orthorhombic CsCaZrF7 [Cmcm, no. 63] by r2SCAN meta-GGA => density 3.89 g/cm³, formation energy ΔEcp relative to the most competing phases -4 meV atom⁻¹, E_coh 5.43 eV per atom
Lu2MnS4 thiospinel by r2SCAN meta-GGA => calculated VBM–CBM gap 1.96 eV
hexagonal CdTiTeO6 [P6322, no. 182] by r2SCAN meta-GGA => E_f -1.89 eV per atom
monoclinic K2B3H11 [Cm, no. 8] by DFT (PBE) => E_f -0.30 eV per atom
Ga2P3O9F3 [P1] by DFT (PBE) => density 2.31 g/cm³, formation energy ΔEcp relative to the most competing phases -18 meV atom⁻¹, E_coh 5.00 eV per atom
tetragonal Na2ZnSiS4 [I-4, no. 82] by r2SCAN+rVV10 => net magnetic moment μ 0.00 Bohr magnetons per atom
orthorhombic Ca3Fe8Ge2As6 [Amm2, no. 38] by r2SCAN meta-GGA => calculated VBM–CBM gap 0.00 eV
KBa4BiP2 [Cmcm] by r2SCAN+rVV10 => E_f -1.04 eV per atom
tetragonal CrAsO4 [I41md, no. 109] by r2SCAN+U+rVV10 => volume 9.5 Å³ per atom
Na2LiBi [P63/mmc] by r2SCAN+rVV10 => density 4.05 g/cm³, formation energy ΔEcp relative to the most competing phases 1 meV atom⁻¹, E_coh 2.15 eV per atom
trigonal Co(OH)2 [P-3m1, no. 164] by HSE06 hybrid DFT => E_f -1.23 eV per atom; vs observed: formation enthalpy -539.7 kJ/mol (298 K)
Na4Ti3O8 [F222] by r2SCAN meta-GGA => calculated VBM–CBM gap 2.69 eV
tetragonal Rb2LiTaO4 [I-4, no. 82] by HSE06 hybrid DFT => calculated smallest direct gap 5.76 eV
EuCo2P2 [I4/mmm] by r2SCAN meta-GGA => shear modulus 49.2 GPa
Ba3TiRe2O9 [Amm2] by r2SCAN+U => calculated smallest direct gap 0.65 eV
tetragonal Co2O(PO4) [I41/amd, no. 141] by r2SCAN meta-GGA => max. atomic moment 2.68 Bohr magnetons, saturation magnetic polarisation Js 0.00 T, absolute spin polarisation at the Fermi level 0.0 %, lowest energy among non-FM spin configurations, referenced to FM -122 meV per magnetic atom
ScGaO3 [P63/mmc] by HSE06 hybrid DFT => volume 11.0 Å³ per atom
YHBr2 [P63/mmc] by HSE06+D3 => E_f -1.75 eV per atom
BaLa2Zn3Sn3 [P63/mmc] by r2SCAN meta-GGA => max. atomic moment 0.05 Bohr magnetons, saturation magnetic polarisation Js 0.02 T, absolute spin polarisation at the Fermi level 20 %
half-Heusler LiMgP [F-43m, no. 216] by HSEsol => net magnetic moment μ 0.00 Bohr magnetons per atom
orthorhombic BaCuO2 [Cmcm, no. 63] by r2SCAN meta-GGA => density 5.37 g/cm³, formation energy ΔEcp relative to the most competing phases 44 meV atom⁻¹, E_coh 4.72 eV per atom
LiEuH3 [Pm-3m] by r2SCAN+rVV10 => volume 10.1 Å³ per atom; vs observed: volume 10.87 Å³/atom (diffraction)
CaRhO3 [Cmcm], double counting: following, kelvin: 600 by PBEsol+DMFT at 600 K => magnetic-ion PDOS normalized to the total DOS at the poorer DMFT gap edge (0 when the gap is absent or determined by a wide band) 0.0 %
antiperovskite Ce3InN by r2SCAN meta-GGA (remark: the magnetic order is undecided) => net magnetic moment μ 0.00 Bohr magnetons per atom